## C6Al2Cl10N2S4 in P-1, at 3 GPa
HISS results
calculated lowest direct bandgap: 1.760 eV

## beta-MnO₂, +1.5% biaxial (001) strain at constant perpendicular cell length
DFT-PBEsol results
calculated electronic band gap: 0.00 eV
measured: unstrained MnO2 (β, P42/mnm): band gap 0.26 eV

## CrMoRu₆ in #187, +3% uniaxial strain parallel to [11-20]
DFT-PBEsol results
mean atomic volume: 13.5 Å3/atom

## In₂IrMg₄Pd in #187
DFT-PBEsol results
mean atomic volume: 19.3 Å3/atom

## Bi₂Te₃ in #12, under 2 GPa
rev-vdW-DF2 results
mean atomic volume: 32.0 Å3/atom
measured: Bi2Te3 (R-3m) at ambient pressure: volume 33.87 Å³/atom (diffraction)

## Pd₈Sn₃ in #12, +1.5% uniaxial strain parallel to [100]
hybrid DFT (HSE06) results
calculated electronic band gap: 0.00 eV

## C₂CuGeMo₄ in #187, lattice fixed to that of Mo₄AuGeC₂
DFT (r2SCAN) results
elastic tensor component C33: 224.5 GPa
elastic tensor component C44: 66.26 GPa
polycrystalline Poisson's ratio ν (Hill average): 0.306
polycrystalline longitudinal elastic wave velocity vl: 5.671 km/s
polycrystalline shear wave velocity: 2.996 km/s
Debye temperature (elastic): 417.5 K

## Fe₇Pd₃ in #12
PET-OMat-S (machine-learned potential) results
ΔHf: 0.05 eV atom⁻¹

## Co₃Mo₃Pt₂ in #25
DFT-PBEsol results
net magnetization: 0.56 μ_B/atom

## NbFeIrNi in Pmmm, spins up-up-down
DFT (r2SCAN) results
remark: doubtful
energy relative to the FM-initialized state: 91.31 meV per Fe atom

## WCo3 in P4/mmm
vdW-DF2 results
ΔHf: 0.07 eV atom⁻¹

## fcc Rh
PBEsol+DMFT results
largest paramagnetic-state d-shell local moment at long times: 0.136 Bohr magnetons
maximum instantaneous local moment of a d shell: 1.326 Bohr magnetons
effective mass enhancement: 1.226

## Au₂Ta in #191
optB86b-vdW results
electronic density of states near the Fermi level (within about 0.2 eV): 0.326 states/eV per atom
mean Fermi velocity ⟨vF⟩: 6.247 10⁵ m/s

## PtRh3Al in Imm2
vdW-DF-cx results
electronic density of states near the Fermi level (within about 0.2 eV): 0.971 states/eV per atom

## BaSiZn₂ in #194
DFT-PBEsol results
electronic density of states near the Fermi level (within about 0.2 eV): 0.542 states/eV per atom

## SeTeW, sheet
WC results
remark: doubtful
E_vac − E_CBM: 3.23 eV

## Bi₂CuInO₂S₂ in #115
rev-vdW-DF2 results
electronic density of states near the Fermi level (within about 0.2 eV): 0.261 states/eV per atom

## BaP₂Ta in #166
OFR2 results
mean atomic volume: 21.9 Å3/atom

## CHCl₃ in #173, under 8 GPa
DFT (LDA) results
mean atomic volume: 14.0 Å3/atom

## TiTa2 in P63/mmc
DFT-PBEsol results
electronic density of states near the Fermi level (within about 0.4 eV): 1.550 states/eV per atom

## CdF₆Pb in #148, under 6 GPa
hybrid DFT (HSE06) results
cell length a: 5.020 angstrom
lattice constant c: 15.22 angstrom
mass density: 6.503 g/cm^3
average nearest-neighbor distance: 2.067 angstrom
Pb-site bond length averaged over the 6 nearest neighbours: 2.048 angstrom

## Au₅Mo in #65
SevenNet-l3i5 (machine-learned potential) results
remark: not the ground state
lowest q = 0 optical phonon frequency ν_opt (minus sign if imaginary): 27.66 1/cm

## MgBeSnPbP4 in Aem2
hybrid DFT (HSE06) results
calculated electronic band gap: 0.95 eV

## CuInTe2 in Pmn21, +3% biaxial strain in the (001) plane
hybrid DFT (HSE06) results
calculated electronic band gap: 0.44 eV
measured: unstrained CuInTe2 (I-42d): band gap 0.98 eV